First-principles data

r²SCAN+U run on CuGaO2 (I-4m2) finished: maximum zone-center phonon frequency without the nonanalytic correction = 712 cm^-1, IR intensity ratio I_max/ΣI = 47 %, IR intensity of the strongest mode = 770 km/mol per formula unit, total IR intensity per unit volume = 30.31 km/mol per Å³ [experiment: CuGaO2 (rhombohedral delafossite, R-3m): highest zone-centre phonon 729 cm⁻¹ (Raman spectroscopy)]